Mg2ZnO3 [P-3m1], +1% biaxial strain in the (11-20) plane | optB88-vdW | electron effective mass m* 0.30 m_0
ZrSiC2 [P63mc] | PBE | density ρ 4.434 g/cm³ | mean nearest-neighbour (NN) spacing 1.984 Å | lattice parameter along the a axis 3.314 Å | c-axis lattice parameter 11.29 Å | average distance from the Zr site to its 4 nearest neighbors 2.154 Å
lead titanate [Amm2] | r2SCAN | heat of formation -2.58 eV/atom [experimental value: PbTiO3 (macedonite, P4mm): formation enthalpy -1198.7 kJ/mol (298.15 K)]
NbPtS4 [C2/m] | MS2 | mean density of states in a window of roughly ±0.2 eV centred on EF 0.611 states/eV per atom
Mg5SnO6 [Cmmm], at 5 GPa | SevenNet-0 (machine-learned potential) | mean atomic volume 10.8 Å³/atom
VPbSSe3 [P3m1] | PBE+D3(BJ) | density ρ 6.598 g/cm³ | mean nearest-neighbour (NN) spacing 2.623 Å | lattice parameter along the a axis 3.679 Å | c-axis lattice parameter 11.32 Å | average distance from the Pb site to its 6 nearest neighbors 2.717 Å
Li4PH [I4_1/a] | PBE | total (electronic + ionic) dielectric constant 16.1
orthorhombic platinum silicide [Pnma], +2% uniaxial strain along [100] | PBEsol | lattice parameter along the a axis 5.696 Å | b-axis length 3.577 Å | c-axis lattice parameter 5.889 Å | density ρ 12.35 g/cm³ | mean nearest-neighbour (NN) spacing 2.432 Å | d_min(Pt–first shell) 2.432 Å [experimental value: PtSi (Pnma): a = 5.577, b = 3.587, c = 5.916 Å (diffraction, on the paper's own axes); unstrained PtSi (MnP type, Pnma): density 12.394 g/cm³ (X-ray density)]